Calculated properties

According to HSE06+D3, AgCaTeI in R3̄m, rhombohedral has a computed band gap of 2.80 eV.

According to HISS, Bi₄Ga₄CdSe in R3m, rhombohedral (on the lattice of CdGa4Sb4Se) has a computed band gap of 0.00 eV.

According to LDA, AlInSbBi in Pmm2, orthorhombic (-0.8% biaxial strain in the (010) plane) has a computed band gap of 0.00 eV.

At the HSE06 level, Ag₅CdHf₆ in Cmm2, orthorhombic shows a computed band gap of 0.00 eV.

At the optB88-vdW level, Hf2NbV5S12 in P1 (+2.4% biaxial strain in the (001) plane) shows a computed band gap of 0.52 eV.

Measurements on unstrained RuNbSi (TiFeSi type, oI36, Ima2) find a band gap of 0 eV (a metal, no gap). According to MS1, RuNbSi in P6̄m2, hexagonal (+3% biaxial strain in the (10-10) plane) has a computed band gap of 0.00 eV.

At the QSGW level, H₄PF in P4̄3m, cubic shows a computed band gap of 9.26 eV.

Experimentally, As2O3 (monoclinic, P21/c) has a band gap of 4.0 eV. At the HISS level, As₂O₃ in Fdd2, orthorhombic shows a computed band gap of 5.26 eV.

At the PBEsol level, CdGaAsS in R3m (+2% biaxial strain in the (0001) plane) shows a computed band gap of 0.40 eV.

At the revTPSS level, Rb2NaInCl4 in P2/m (on the lattice of Rb2NaInBr4) shows a computed band gap of 3.46 eV.

At the DD-r2SCANH level, ordered Cd₀.₅Zn₀.₅Te in P4̄m2, tetragonal shows a computed band gap of 1.90 eV.

At the HSE06 level, double perovskite La₂MgGeO₆ shows a computed band gap of 5.99 eV.

According to GAM, TaSrO₃ in Imma, orthorhombic has a computed band gap of 0.00 eV.

At the HSEsol+SOC level, Sn₂GePb₅ in Cmm2, orthorhombic shows a computed band gap of 0.00 eV.

At the PBEsol level, FeP in I4₁md, tetragonal shows a computed band gap of 0.00 eV.

At the PBEsol+DMFT level, Hf3TiSe5Te3 in P3m1 (at 8 GPa) shows a computed band gap of 0.00 eV.

According to HSE06, Be2Hg2STe3 in Pmm2 has a computed band gap of 0.97 eV.

According to HSE06, TiRhAs in F-43m has a computed band gap of 1.66 eV.

At the HSE06 level, RhCaSi in P4/nmm, tetragonal shows a computed band gap of 0.00 eV.

As measured, CaCuP (hexagonal, planar Cu-P sheets, P63/mmc) has an optical gap of 2.5 eV (film, optical transmission and reflection). At the HSE06 level, CaCuP in P63/mmc (remark: doubtful) shows a computed band gap of 0.65 eV.

According to HSE06, AuLuGe in P6₃mc, hexagonal (-1% uniaxial strain along [1-100]) has a computed band gap of 0.00 eV.

At the HSE06 level, ordered Sn₀.₆₂₅Si₀.₃₇₅ in P4̄3m, cubic shows a computed band gap of 0.41 eV.

According to HSEsol, antifluorite Li2S in Fm-3m has a computed band gap of 4.21 eV.

At the DD-PBE0 level, Sr₃GeO₅ in P4̄3m, cubic shows a computed band gap of 5.09 eV.

At the LDA (VWN) level, Cu₂CdTi₆ in Fmmm, orthorhombic shows a computed band gap of 0.00 eV.

At the HSEsol+SOC level, ordered BiTa₀.₅Nb₀.₅O₄ in P2, monoclinic shows a computed band gap of 3.07 eV.

According to DD-RSH-CAM, ordered In₀.₂Ga₀.₈P₀.₆As₀.₄ in Imm2, orthorhombic has a computed band gap of 1.79 eV.

At the r2SCAN+D4+SOC level, ordered K₀.₅Na₀.₅F in R3̄m, rhombohedral shows a computed band gap of 4.36 eV.

According to revPBE0, KNO₂ in Imm2, orthorhombic has a computed band gap of 5.36 eV.

In experiments on unstrained ZnGaInO4 (R-3m), the band gap is 3.5 eV (single crystal). According to LDA, ZnGaInO₄ in R3m, rhombohedral (+1% uniaxial strain along [0001]) has a computed band gap of 1.19 eV.

In the lab, unstrained WC (P-6m2) shows a band gap of 0 eV (a metal, no gap). According to WC, hexagonal WC in P-6m2 (+0.8% uniaxial strain along [0001]) has a computed band gap of 0.00 eV.

At the MS-B86bl level, MoTiW₂S₈ in Pmm2, orthorhombic shows a computed band gap of 0.00 eV.